monoclinic TiMo$_{2}$NbO$_{8}$ [C2/m] / BLYP (remark: not the ground state) / density of states N(E) averaged over approximately E$_{F}$ ± 0.4 eV: 0.588 states/eV per atom / spin polarization P close to the Fermi level: 15.81 % / largest local spin magnetic moment μ$_{spin}$: 0.714 μ_B
orthorhombic Ca$_{5}$Mn$_{2}$Sb$_{6}$ [Pbam] / PBE / largest local spin magnetic moment μ$_{spin}$: 3.740 μ_B
NaYSe2 [R-3m] / PBEsol / cell volume per atom: 24.9 Å^3/atom
LiBSiO4 [I-4] / PBEsol / cell volume per atom: 9.5 Å^3/atom [observed: volume 9.29 Å³/atom (diffraction)]
monoclinic In$_{4}$As$_{3}$Sb [Cm] / MACE-MPA-0 (machine-learned potential) / cell volume per atom: 31.3 Å^3/atom
orthorhombic W$_{2}$MoSi$_{6}$ [C222], +1.5% biaxial strain in the (100) plane, other dimensions held / PET-OMAD-S (machine-learned potential) (remark: without LO-TO splitting) / highest Γ-point phonon frequency: 389 cm^-1
SnFeGe [Ima2], no spin / PBE+D2 (remark: doubtful: it includes the strain energy of another functional's geometry) / energy relative to the ferromagnetically initialized state: 185.2 meV per Fe atom
6H-ZnS [P63mc] / PET-OMat-S (machine-learned potential) / Hill-averaged shear modulus G$_{H}$: 34.49 GPa / Hill Young's modulus E$_{H}$: 88.94 GPa / elastic stiffness constant C$_{11}$: 119.1 GPa / elastic stiffness constant C$_{12}$: 53.05 GPa / elastic stiffness constant C$_{13}$: 38.56 GPa / elastic stiffness constant C$_{33}$: 134.8 GPa [observed: ZnS (F-43m): Young's modulus 74 GPa (polycrystal, standard CVD); ZnS (cubic, F-43m): shear modulus 33 GPa (polycrystal, 293 K)]